First-principles data

formula & symmetry & case & observed & method & remark & calculated E$_{g}$ [eV] \\
\hline
Sm4GaSbS9 & Aea2 & on the r2SCAN structure & band gap 2.23 eV (orthorhombic) & DD-RSH-CAM & 4f levels left out & 3.32 \\
MnPb$_{2}$O$_{4}$ & P$\bar{4}$2$_{1}$c, No. 114 & - & - & r²SCANh & - & 2.41 \\
WZnO$_{4}$ & P2/c, No. 13 & on the r2SCAN structure & - & B3LYP & - & 4.71 \\
karrooite (Ti$_{2}$MgO$_{5}$) & Cmcm, No. 63 & - & band gap 3.6 eV (298 K) & optB88-vdW & - & 2.82 \\
MnPSe3 & R-3 & - & band gap 2.5 eV & r²SCAN+rVV10 & - & 1.58 \\
In$_{2}$HgS$_{4}$ & Fd$\bar{3}$m, No. 227 & on the r2SCAN structure & band gap 2.0 eV (spinel, 300 K, direct, optical) & mBJ & - & 1.64 \\
downeyite (SeO$_{2}$) & - & - & - & DFT (r2SCAN) & - & 4.01 \\
chalcopyrite CuInS2 & I-42d & on the r2SCAN structure & band gap 1.5 eV (chalcopyrite) & PBEsol-1/2 & - & 1.21 \\
delta-Y$_{2}$S$_{3}$ & P2$_{1}$/m, No. 11 & - & band gap 2.58 eV (monoclinic) & r²SCAN+D4 & - & 1.85 \\
Ba2V2Te2O11 & P21/m & on the r2SCAN structure & - & hybrid DFT (HSE06) & - & 4.58 \\
CsSbS$_{2}$ & P2$_{1}$/c, No. 14 & on the r2SCAN+rVV10 structure & - & CAM-B3LYP & - & 5.29 \\
Tl3TaS4 & I-43m & - & band gap 2.7 eV (optical absorption edge) & r²SCAN0 & - & 4.18 \\